[HSE06] V₃O₄F₂ (P1̄): maximum absolute local magnetic moment on V (atomic-sphere integration) = 1.59 μ_B
[HSE06] Ca2CuO3 (Immm): maximum absolute local magnetic moment on Cu (atomic-sphere integration) = 0.64 μ_B [measured: ordered moment 0.09 μB (quasi one-dimensional corner-sharing Cu-O chain structure, single crystal, for Cu, zero-field muon spin relaxation)]
[HSE06] CrKFr₂Cl₆ (Fm3̄m): maximum absolute local magnetic moment on Cr (atomic-sphere integration) = 2.76 μ_B
[HSE06] cesium hexabromouranate(V) (R3̄m): maximum absolute local magnetic moment on U (atomic-sphere integration) = 1.16 μ_B
[HSE06] Pb₅Cu₂(CO₃)(SO₄)₃(OH)₆ (Pmn2₁): maximum absolute local magnetic moment on Cu (atomic-sphere integration) = 0.77 μ_B
[HSE06] FeKBr₃ (Pnma): maximum absolute local magnetic moment on Fe (atomic-sphere integration) = 3.61 μ_B [measured: ordered moment 3.7 μB (for Fe, neutron diffraction)]
[HSE06] Fe₂TlBr₆Cl₂ (P3̄): maximum absolute local magnetic moment on Fe (atomic-sphere integration) = 3.82 μ_B, maximum absolute local magnetic moment on Tl (atomic-sphere integration) = 0.23 μ_B, maximum absolute local magnetic moment on Cl (atomic-sphere integration) = 0.19 μ_B
[HSE06] URb₂Si₃O₉ (P6₃/m): maximum absolute local magnetic moment on U (atomic-sphere integration) = 1.69 μ_B